{"compound": "nickel beryllium boride NiBe3B", "space_group": "Cmcm, orthorhombic", "method": "a learned potential, on a structure that the potential relaxed and DFT didn't", "volume after relaxation with a machine-learning interatomic potential instead of DFT [Å³ per atom]": 7.66, "formation energy from a machine-learning potential on its own relaxed structure without DFT relaxation [eV/atom]": -0.062, "MLIP energy above competing phases (MLIP-relaxed structure, no DFT relaxation) [meV/atom]": 187}
{"compound": "LiAlC2N4", "space_group": "P42/nnm, tetragonal", "method": "a learned potential, on a structure that the potential relaxed and DFT didn't", "volume after relaxation with a machine-learning interatomic potential instead of DFT [Å³ per atom]": 12.31, "formation energy from a machine-learning potential on its own relaxed structure without DFT relaxation [eV/atom]": -0.524, "MLIP energy above competing phases (MLIP-relaxed structure, no DFT relaxation) [meV/atom]": 117}
{"compound": "sodium indium carbide NaIn2C4", "space_group": "Pmma, orthorhombic", "method": "a learned potential, on a structure that the potential relaxed and DFT didn't", "volume after relaxation with a machine-learning interatomic potential instead of DFT [Å³ per atom]": 17.82, "formation energy from a machine-learning potential on its own relaxed structure without DFT relaxation [eV/atom]": 0.005, "MLIP energy above competing phases (MLIP-relaxed structure, no DFT relaxation) [meV/atom]": 71}
{"compound": "hafnium titanium beryllium silicide HfTiBeSi", "space_group": "Amm2, orthorhombic", "method": "a learned potential, on a structure that the potential relaxed and DFT didn't", "volume after relaxation with a machine-learning interatomic potential instead of DFT [Å³ per atom]": 15.23, "formation energy from a machine-learning potential on its own relaxed structure without DFT relaxation [eV/atom]": -0.534, "MLIP energy above competing phases (MLIP-relaxed structure, no DFT relaxation) [meV/atom]": 92}
{"compound": "LiTiCuP2", "space_group": "P3m1", "method": "a learned potential, on a structure that the potential relaxed and DFT didn't", "volume after relaxation with a machine-learning interatomic potential instead of DFT [Å³ per atom]": 14.46, "formation energy from a machine-learning potential on its own relaxed structure without DFT relaxation [eV/atom]": -0.679, "MLIP energy above competing phases (MLIP-relaxed structure, no DFT relaxation) [meV/atom]": 82}
{"compound": "sodium thallium telluride Na2TlTe3", "space_group": "Cmcm, orthorhombic", "method": "a learned potential, on a structure that the potential relaxed and DFT didn't", "volume after relaxation with a machine-learning interatomic potential instead of DFT [Å³ per atom]": 34.05, "formation energy from a machine-learning potential on its own relaxed structure without DFT relaxation [eV/atom]": -0.571, "MLIP energy above competing phases (MLIP-relaxed structure, no DFT relaxation) [meV/atom]": 72}
{"compound": "Tm-Rh-Al compound TmRh4Al", "space_group": "I4/mmm, tetragonal", "method": "a learned potential, on a structure that the potential relaxed and DFT didn't", "volume after relaxation with a machine-learning interatomic potential instead of DFT [Å³ per atom]": 14.90, "formation energy from a machine-learning potential on its own relaxed structure without DFT relaxation [eV/atom]": -0.720, "MLIP energy above competing phases (MLIP-relaxed structure, no DFT relaxation) [meV/atom]": 30}
{"compound": "Ca4Al3B3O12Te", "space_group": "P-43n", "method": "a learned potential, on a structure that the potential relaxed and DFT didn't", "volume after relaxation with a machine-learning interatomic potential instead of DFT [Å³ per atom]": 14.16, "formation energy from a machine-learning potential on its own relaxed structure without DFT relaxation [eV/atom]": -3.103, "MLIP energy above competing phases (MLIP-relaxed structure, no DFT relaxation) [meV/atom]": 69}
{"compound": "beryllium polyphosphate (BeP2O6)", "space_group": "Pc, monoclinic", "observed": "BeP2O6 (P21/c): volume = 11.51 Å³/atom (diffraction)", "method": "a learned potential, on a structure that the potential relaxed and DFT didn't", "volume after relaxation with a machine-learning interatomic potential instead of DFT [Å³ per atom]": 13.49, "formation energy from a machine-learning potential on its own relaxed structure without DFT relaxation [eV/atom]": -2.625, "MLIP energy above competing phases (MLIP-relaxed structure, no DFT relaxation) [meV/atom]": 22}
{"compound": "barium cadmium antimonide BaCdSb", "space_group": "P-6m2, hexagonal", "method": "a learned potential, on a structure that the potential relaxed and DFT didn't", "volume after relaxation with a machine-learning interatomic potential instead of DFT [Å³ per atom]": 32.54, "formation energy from a machine-learning potential on its own relaxed structure without DFT relaxation [eV/atom]": -0.730, "MLIP energy above competing phases (MLIP-relaxed structure, no DFT relaxation) [meV/atom]": 132}
{"compound": "lithium magnesium sulfide Li2Mg2S3", "space_group": "R-3m, rhombohedral", "method": "a learned potential, on a structure that the potential relaxed and DFT didn't", "volume after relaxation with a machine-learning interatomic potential instead of DFT [Å³ per atom]": 16.16, "formation energy from a machine-learning potential on its own relaxed structure without DFT relaxation [eV/atom]": -1.639, "MLIP energy above competing phases (MLIP-relaxed structure, no DFT relaxation) [meV/atom]": 22}
{"compound": "Ca-Mg-Al compound CaMgAl", "space_group": "Pnma, orthorhombic", "method": "a learned potential, on a structure that the potential relaxed and DFT didn't", "volume after relaxation with a machine-learning interatomic potential instead of DFT [Å³ per atom]": 25.74, "formation energy from a machine-learning potential on its own relaxed structure without DFT relaxation [eV/atom]": -0.169, "MLIP energy above competing phases (MLIP-relaxed structure, no DFT relaxation) [meV/atom]": 50}